{"compound": "CoTiO3", "space_group": "R-3", "method": "PBEsol", "lattice constant a [Å]": 4.980, "c [Å]": 13.822, "experiment": "a = 5.066, c = 13.918 Å (ilmenite type, 298 K, X-ray diffraction)"}
{"compound": "hcp Cd", "space_group": "P63/mmc", "method": "optB88-vdW", "elastic constant C33 [GPa]": 43.1, "elastic constant C44 [GPa]": 8.5, "elastic constant C66 [GPa]": 16.2, "experiment": "C33 51.3 GPa (hcp, single crystal), C44 18.5 GPa (hexagonal, single crystal, 293 K, isothermal), C66 37.74 GPa (single crystal, 300 K)"}
{"compound": "chalcopyrite AgAlSe2", "space_group": "I-42d", "system": "on the r2SCAN structure", "method": "G0W0@r2SCAN, plus r2SCAN's shift by spin-orbit coupling", "computed direct band gap [eV]": 2.57, "experiment": "band gap 2.55 eV (chalcopyrite)"}
{"compound": "MgNi3C", "space_group": "Pm-3m", "method": "PBE0", "spin magnetic moment of Ni [μ_B]": 0.10}
{"compound": "pyrochlore ytterbium titanate", "method": "MS2", "spin magnetic moment of Yb [μ_B]": 0.89, "experiment": "ordered moment 0.95 μB (for Yb, at 0.06 K, by neutron diffraction, on a powder)"}
{"compound": "orthorhombic platinum silicide", "space_group": "Pnma, No. 62", "method": "PBE0", "volume [Å3/atom]": 15, "experiment": "volume 14.95 Å³/atom (diffraction)"}
{"compound": "USi3", "space_group": "Pm-3m", "method": "HSEsol", "formation energy [eV/atom]": -0.4, "experiment": "formation enthalpy -31.2 kcal/mol (298 K)"}
{"compound": "barium gadolinium niobate double perovskite", "space_group": "I4/m, No. 87", "method": "LDA", "volume [Å3/atom]": 15, "experiment": "volume 15.33 Å³/atom (diffraction)"}
{"compound": "Ba9SrTi10O30", "space_group": "P4, No. 75", "method": "RPBE", "formation energy [eV/atom]": -2.9}
{"compound": "B2 NiGa", "space_group": "Pm-3m, No. 221", "system": "on the r2SCAN structure", "method": "RPA", "formation energy [eV/atom]": -0.4, "experiment": "formation enthalpy -0.4654 eV/atom (powder, 298 K, direct synthesis calorimetry)"}
{"compound": "orthorhombic potassium perchlorate", "method": "revPBE+D3", "volume [Å3/atom]": 16, "experiment": "volume 14.80 Å³/atom (120 K, diffraction)"}
{"compound": "K2FeGe3Se8", "space_group": "P21, No. 4", "method": "BLYP", "remark": "it relaxed far from the starting structure", "net magnetic moment μ [μB/atom]": 0.0}
{"compound": "cubic diamond (carbon)", "method": "r2SCAN", "lattice constant a [Å]": 3.560, "experiment": "a = 3.56 Å (diamond, 298 K)"}
{"compound": "euclase (BeAlSiO4(OH))", "method": "optB88-vdW", "volume [Å3/atom]": 9, "experiment": "volume 8.67 Å³/atom (diffraction)"}
{"compound": "spinel CuRh2S4", "space_group": "Fd-3m, No. 227", "method": "r2SCAN+rVV10", "formation energy [eV/atom]": -0.6}
{"compound": "Ni2P", "space_group": "P-62m", "method": "r2SCAN-L", "spin magnetic moment of Ni [μ_B]": 0.00}
{"compound": "BaNd2CuO5", "space_group": "P4/mbm, No. 127", "method": "revPBE+D3", "remark": "4f moments left out", "spin magnetic moment of Cu [μ_B]": 0.55}
{"compound": "Os2Si3", "space_group": "Pbcn", "method": "r2SCAN", "cohesive energy E_coh [eV/atom]": 6.46}
{"compound": "cubic Laves phase CaAl2", "method": "PBEsol, at 300 K with vibrations, on the crystal relaxed again in that", "volume [Å3/atom]": 21, "experiment": "volume 21.49 Å³/atom (diffraction)"}
{"compound": "Bi2CdS4", "space_group": "C2/m, No. 12", "method": "rVV10", "lattice constant a [Å]": 13.317, "b-axis length [Å]": 4.054, "c [Å]": 14.751, "β angle [°]": 116.61, "experiment": "a = 13.12, b = 3.986, c = 14.623 Å (single crystal, 296.2 K, single-crystal X-ray diffraction, on the paper's own axes)"}
{"compound": "delafossite PdCrO2", "method": "r2SCAN+U", "remark": "in its own antiferromagnetic order", "net magnetic moment μ [μB/atom]": 0.0}
{"compound": "La2O2(SO4) (lanthanum oxysulfate)", "space_group": "C2/c, No. 15", "method": "LDA", "formation energy [eV/atom]": -3.1}
{"compound": "Na2ZnSn2S6", "space_group": "Fdd2, No. 43", "method": "r2SCAN", "computed bandgap [eV]": 2.2, "experiment": "band gap 2.71 eV (orthorhombic)"}
{"compound": "KNbO3", "space_group": "Pm-3m", "method": "LDA", "lattice constant a [Å]": 3.954, "experiment": "a = 4.021 Å (cubic perovskite)"}